Calculated properties

VW3 (Fm-3m) by DFT-r2SCAN -> enthalpy of formation -0.09 eV/atom
Y₂Co₃Ga₉ (Cmcm, no. 63) by DFT-r2SCAN -> enthalpy of formation -0.46 eV/atom
Sc₆OsSb₂ (P6̄2m, no. 189) by DFT-r2SCAN -> enthalpy of formation -0.76 eV/atom
NaNdW₂O₈ (I4̄, no. 82) by DFT-r2SCAN -> enthalpy of formation -2.73 eV/atom
Hf₃SnO₈ (P1, no. 1), no spin by DFT-r2SCAN -> enthalpy of formation -3.29 eV/atom
Ti₃C₂N (P3̄m1, no. 164) by DFT-r2SCAN -> enthalpy of formation -1.34 eV/atom
Ti₂V(PO₄)₃ (Cmcm, no. 63) by r²SCAN+U -> enthalpy of formation -2.78 eV/atom
InIrO₄ (P2/c, no. 13) by DFT-r2SCAN -> enthalpy of formation -1.17 eV/atom
PrThPd6 (P4/mmm) by DFT-r2SCAN -> enthalpy of formation -0.90 eV/atom
PrRuO3 (Pnma) by DFT-r2SCAN -> enthalpy of formation -2.35 eV/atom
LiSnP (P6₃mc, no. 186) by DFT-r2SCAN -> enthalpy of formation -0.38 eV/atom
NiRhTeO₆ (P4₂nm, no. 102) by r²SCAN+U -> enthalpy of formation -1.15 eV/atom
LiBa₃Os₂O₉ (P6₃/mmc, no. 194) by DFT-r2SCAN -> enthalpy of formation -2.19 eV/atom
LiSbO₃ (R3c, no. 161) by DFT-HSE06 -> enthalpy of formation -1.68 eV/atom
Bi₄O₅Cl₂ (P2₁/c, no. 14) by r²SCAN+rVV10 -> enthalpy of formation -1.37 eV/atom
Hf₃Zr₂N₄ (C2/m, no. 12) by DFT-r2SCAN -> enthalpy of formation -1.73 eV/atom
Be₂Ge₂As₃P (C2, no. 5) by r²SCAN+rVV10 -> enthalpy of formation -0.27 eV/atom
PrNi₂Sn₂ (I4/mmm, no. 139) by r²SCAN+rVV10 -> enthalpy of formation -0.53 eV/atom
La₂FeAlO₆ (P2₁/c, no. 14) by r²SCAN+U -> enthalpy of formation -3.26 eV/atom
Ba₃GaN (Imma, no. 74), no spin by rev-vdW-DF2 -> enthalpy of formation -0.42 eV/atom
Ba2InOsO6 (Fm-3m) by DFT-r2SCAN -> enthalpy of formation -2.23 eV/atom
Ag₃TeSe₄ (Cmmm, no. 65) by r²SCAN+rVV10 -> enthalpy of formation -0.06 eV/atom
antiperovskite Er₃TlC by DFT-r2SCAN -> enthalpy of formation -0.66 eV/atom
Tl₂Mn₃S₆ (C2/m, no. 12) by DFT-r2SCAN -> enthalpy of formation -0.75 eV/atom
InO (I4/mmm, no. 139) by DFT-HSE06 -> enthalpy of formation -1.37 eV/atom
Sc₃Hf₅N₈ (R3̄m, no. 166) by DFT-r2SCAN -> enthalpy of formation -2.06 eV/atom
IrSb₂ (P2₁/c, no. 14) by DFT-HSE06 -> enthalpy of formation -0.55 eV/atom
TiTa₂Nb₂ (C2/m, no. 12) by DFT-r2SCAN -> enthalpy of formation 0.02 eV/atom
AgHg₂AlSe₄ (I4̄, no. 82) by DFT-HSE06 -> enthalpy of formation -0.53 eV/atom
Be₂C (Fm3̄m, no. 225) by r²SCAN+rVV10 -> enthalpy of formation -0.30 eV/atom [experiment: formation enthalpy -117 kJ/mol (at 298 K, by solution calorimetry)]
Zr4AlN2 (P63/mmc) by DFT-r2SCAN -> enthalpy of formation -1.24 eV/atom
MgCdZn₂O₄ (Pc, no. 7) by DFT-HSE06 -> enthalpy of formation -1.70 eV/atom